Calculated properties

PBE0 run on AsI6Li2Tl (R-3) finished: cell volume per atom = 38.1 Å^3/atom
optB88-vdW run on HfWS2Se2 (Cm) (remark: doubtful: it includes the strain energy of another functional's geometry) finished: heat of formation = -0.97 eV/atom
mTASK run on Co6Pt3Rh (P3m1) finished: magnetic moment = 1.36 μB/atom
DFT (PBEsol) run on C2H6Cl2SO (P21) (remark: doubtful) finished: directional harmonic mean hole mass ⟨1/m_h*⟩⁻¹ = 2.695 m₀
MACE-MPA-0 (machine-learned potential) run on Ge2Nb2O7 (C2/m) finished: heat of formation = -2.08 eV/atom
r2SCAN meta-GGA run on Ba2BiKO5 (Immm), -1.5% biaxial strain in (010), no Poisson relaxation finished: conduction-band effective mass = 0.78 m₀
EAM (force field) run on Ag7Cu (P4/mmm), -2% (110) biaxial strain finished: strain-induced change in total energy = 4.094 meV atom⁻¹, average in-plane stress (tensile positive) = -2.103 GPa
MACE-MPA-0 (machine-learned potential) run on Sc3PtAu2 (P4/mmm) finished: cell volume per atom = 19.1 Å^3/atom
MS0 run on PtRhW6 (P4/mmm), uniaxial ε_[001] = +2%, ε_⊥ = 0 finished: DOS within ~0.2 eV of E_F = 0.864 states/eV per atom
PBEsol+SOC run on Ge2NbV (P-6m2), at 5 GPa finished: DOS within ~0.2 eV of E_F = 1.008 states/eV per atom, maximum local spin moment = 1.447 μ_B, maximum absolute local orbital moment = 0.011 μ_B
DFT (PBEsol) run on Ag2Cl6NaSc (R3) (remark: doubtful) finished: conduction-band effective mass = 2.56 m₀
DFT (PBEsol) run on Bi2LiO6Ru (R3) (remark: not the ground state) finished: magnetic moment = 0.26 μB/atom
vdW-DF run on AlGa4InSb6 (Pmm2) (remark: doubtful: it includes the strain energy of another functional's geometry) finished: heat of formation = -0.16 eV/atom
DFT (PBEsol) run on Ga4Al3SbAs6 (R3m), +0.75% shear strain between [11-20] and [0001] finished: strain-induced change in total energy = 0.138 meV atom⁻¹, shear stress = 0.253 GPa
r2SCAN meta-GGA run on Mg2Ni (I4/mcm) finished: cell volume per atom = 16.7 Å^3/atom [expt.: Mg2Ni (P6222): volume = 17.25 Å³/atom (diffraction)]
vdW-DF-cx run on Ag9Zn2 (C2/m) finished: DOS within ~0.4 eV of E_F = 0.266 states/eV per atom
DFT (PBEsol) run on Ni5Co2Cu4 (Cm) finished: lattice parameter along the a axis = 12.63 angstrom, lattice parameter b = 3.498 angstrom, c-axis length = 5.526 angstrom, theoretical density = 9.375 g/cm³, average nearest-neighbor distance = 2.433 angstrom, angle between the a and c axes of the conventional cell = 105.1 deg
DFT-LDA run on K2O7PbSn2Sr (P3) finished: heat of formation = -1.83 eV/atom
r2SCAN meta-GGA run on AsMnNa (P4/nmm), at 4.5 GPa (remark: doubtful: it relaxed to a cell whose proportions differ from the given one's by over 8%) finished: isotropic aggregate V_S = 2.508 km s⁻¹, θ_D from the mean sound velocity = 310.3 K
HSE06+D3 run on CS2 (Cmce) finished: computed E_g = 4.27 eV
PBEsol+DMFT run on CHfMn (P-62m) finished: largest paramagnetic-state d-shell local moment at long times = 0.306 μ_B, max. instantaneous d moment = 1.839 μ_B, quasiparticle mass renormalization = 1.337
PET-OMat-S+D3(BJ) (machine-learned potential) run on S4Se6Sn4Zr (P3m1) finished: bulk modulus K = 30 GPa
DFT (PBEsol) run on LiAuH2S2 (Pm) finished: distance from lithium to the furthest atom in its first coordination sphere = 3.044 angstrom
PET-OMAD-S (machine-learned potential) run on BGaIn2N4 (I-42m) finished: cell volume per atom = 11.5 Å^3/atom